DFT results

When BeZn5Te6 (space group P3m1) is calculated with DFT (PBEsol), the ΔE_f is -0.4 eV atom⁻¹.
We ran PET-OMat-S (machine-learned potential) on TaRh2Ga (space group I4/mmm) and found that its bulk elastic modulus is 212 GPa.
We ran PET-OMAD-S (machine-learned potential) on ordered Sc0.6In0.4N (space group I4/mmm) and found that its Hill-averaged shear modulus G_H is 119.8 GPa, its Hill-averaged Young's modulus is 296.1 GPa, its c11 is 376.2 GPa, its c12 is 75.65 GPa, its c13 is 118.4 GPa and its c33 is 303.7 GPa.
We ran r2SCAN meta-GGA on Mo2AsP (space group Pmn21) and found that its electronic DOS in a window of about ±0.2 eV centered on the Fermi energy is 0.482 states/eV per atom.
When titanium nitride (Ti4N3) (space group Cmmm) is calculated with DFT (PBEsol), the ΔE_f is -1.8 eV atom⁻¹.
When calcium indium chromium fluoride (CaInCrF6) (space group P312) is calculated with BLYP (remark: doubtful: it includes the strain energy of another functional's geometry), the ΔE_f is -3.0 eV atom⁻¹.
We ran TASK on AuSc2LiO2Te2 (space group P-4m2) and found that its computed E_g (direct) is 0.972 eV.
When the Ba-In compound BaIn2 (space group Fd-3m) is calculated with r2SCAN meta-GGA, the electron-phonon coupling constant λ is 0.669 and the conduction-electron mean free path at room temperature is 5.178 nm.
When ordered Mg0.75Cd0.25O (space group Pmmm) (uniaxial strain ε = -0.75% along [100]) is calculated with r²SCAN+D3(BJ), the computed E_g (direct) is 3.550 eV.
We ran HSE06 hybrid DFT on Pb2SeTe (space group P4/nmm) (+2.4% biaxial strain in the (001) plane, other dimensions held) and found that its computed E_g (direct) is 0.964 eV and its mean in-plane stress σ_∥ (positive = tensile) is 2.611 GPa. In experiments on unstrained PbSe0.5Te0.5 (alloy, Fm-3m), the band gap is 0.3 eV (300 K, optical gap).
We ran r2SCAN meta-GGA on scandium manganese silicide (ScMn2Si2) (space group I4/mmm) and found that its mean atomic volume is 15 Å³ per atom.
When the Ta-Cr compound Ta4Cr (space group R-3m) is calculated with r2SCAN meta-GGA, the lowest zone-center optical phonon frequency (negative if imaginary) is 124.4 cm^-1.